Calculated properties

- Ba3Ir4Ge16 [Fmmm], yttrium dopant on a barium site (18-fold site), substituted fraction x = 1/6: DFT (r2SCAN) substitution energy 0.70 eV
- RbNa2TaSe4 [I-42m]: HISS theoretical largest E_g near the Fermi energy 3.295 eV, theoretical energy separation between the highest filled and lowest empty states 3.295 eV
- CoCr2Te4, (001) thin film, thickness ≈ 12 Å, indices referred to the ordered cell, Se substituted for the outermost Te: DFT (PBEsol) net magnetization 1.00 μB/atom
- CaInAlF6 [P312], neutral copper interstitial defect, 27-atom simulation cell: AM05 total spin magnetic moment of the cell 1 Bohr magnetons, largest single-site spin moment (m_max) 0.327 Bohr magnetons
- (11-20)-oriented Y4N3 surface [R-3m], 5.2-Å-thick slab: hybrid DFT (HSE06) (remark: doubtful: it includes the strain energy of another functional's geometry) surface energy 1.86 J/m^2
- (100)-oriented LaIrRhSb2 surface [P4/nmm], 4.6-Å-thick slab: DFT (r2SCAN) DOS near E_F (about ±0.2 eV) 0.335 states/eV per atom
- Q-phase NaNbO3: DFT (r2SCAN) lattice parameter a 7.731 Å, b-axis length 5.498 Å, c-axis length 5.572 Å [expt.: a = 7.864, b = 5.631, c = 5.548 Å (diffraction, on the paper's own axes)]
- Ga7P2As5 [Cm]: hybrid DFT (HSE06) theoretical largest E_g near the Fermi energy 1.726 eV, theoretical energy separation between the highest filled and lowest empty states 1.726 eV
- ordered Mg0.75Zn0.25O [C2/m], neutral vacant zinc site, 32-atom simulation cell: r²SCAN+D3(BJ)-ATM total spin magnetic moment of the cell 2 Bohr magnetons, largest single-site spin moment (m_max) 0.289 Bohr magnetons
- Co3Ag2Cu2 [I4mm]: DFT (r2SCAN) net magnetization 0.76 μB/atom
- In2AlP3 [C2221], mercury dopant on an indium site (site 1 of 2), substituted fraction x = 1/8: PET-OMat-S (machine-learned potential) substitution energy 1.27 eV
- FeCoAl2 [P4/mmm], neutral antisite cobalt on the aluminum sublattice, (001)-oriented, in-plane biaxial strain of +2.25%, supercell size 32 atoms: DFT (r2SCAN) DOS near E_F (about ±0.4 eV) 0.514 states/eV per atom, spin polarization near the Fermi level -33.55 %, total spin magnetic moment of the cell 6.454 Bohr magnetons, largest single-site spin moment (m_max) 2.073 Bohr magnetons